According to HSE06@PBE, tetragonal SrAu₂O₄ (strontium gold oxide) (I4₁/a) has a theoretical widest gap near the Fermi level of 3.222 eV and a theoretical gap between filled and empty levels of 3.222 eV.

At the PBE+D3(BJ) level, a neutral O vacancy (site 2 of 2) in Ga3AlO6 (R3) (40-atom cell) shows a theoretical widest gap near the Fermi level of 2.694 eV and a theoretical gap between filled and empty levels of 2.694 eV. In experiments on Al0.5Ga1.5O3 (alloy, monoclinic beta, C2/m), the band gap is 5.15 eV (film, XPS energy loss onset).

According to HSE06+D3(BJ), a neutral aluminum-site vacancy (6-fold site) in theta-aluminum(III) oxide (C2/m) (periodic cell with 30 atoms) has a theoretical widest gap near the Fermi level of 4.830 eV, a theoretical gap between filled and empty levels of 0.811 eV, a net spin moment of the cell of 3 μB and a largest spin moment on one atom of 0.645 μB. In experiments on undoped Al2O3 (θ, C2/m), the band gap is 7.4 eV.

At the DFT (r2SCAN) level, Y2ScInN4 (C2/m) shows a theoretical widest gap near the Fermi level of 1.333 eV and a theoretical gap between filled and empty levels of 1.333 eV.

According to HSE06@PBE, monoclinic Pb₇S₆Se (C2/m) has a theoretical widest gap near the Fermi level of 0.872 eV and a theoretical gap between filled and empty levels of 0.872 eV.

According to RPBE, moissanite-6H (carborundum) has a theoretical widest gap near the Fermi level of 2.074 eV and a theoretical gap between filled and empty levels of 2.074 eV. As measured, it has a band gap of 2.86 eV (6H, 300 K).

According to DFT (r2SCAN), indium substituting for magnesium (site 2 of 2) in rhombohedral Mg₂Zn₃S₅ (magnesium zinc sulfide) (R3m) (1-in-8 replacement) (remark: doubtful: the moment doesn't fit the electron count, so bands are partly filled on this k-mesh) has a theoretical widest gap near the Fermi level of 2.090 eV and a theoretical gap between filled and empty levels of 0.000 eV.

At the DFT (LDA) level, cadmium substituting for gallium in orthorhombic InGaAlP₃ (indium gallium aluminum phosphide) (C222₁) (1-in-4 replacement) shows a theoretical widest gap near the Fermi level of 1.339 eV and a theoretical gap between filled and empty levels of 0.000 eV.

According to DFT (r2SCAN), Si5Ge3 (P-43m) has a theoretical widest gap near the Fermi level of 0.699 eV and a theoretical gap between filled and empty levels of 0.699 eV.

According to rev-vdW-DF2, rhombohedral Zr₃S₂Se₄ (R3) has a theoretical widest gap near the Fermi level of 0.262 eV and a theoretical gap between filled and empty levels of 0.262 eV.

At the hybrid DFT (HSE06) level, rhombohedral In₃GaAlP₅ (indium gallium aluminum phosphide) (R3m) shows a theoretical widest gap near the Fermi level of 1.616 eV and a theoretical gap between filled and empty levels of 1.616 eV.

According to PBE+D3(BJ), hexagonal InGaS₂ (indium gallium sulfide) (P6₃mc) has a theoretical widest gap near the Fermi level of 0.999 eV and a theoretical gap between filled and empty levels of 0.999 eV.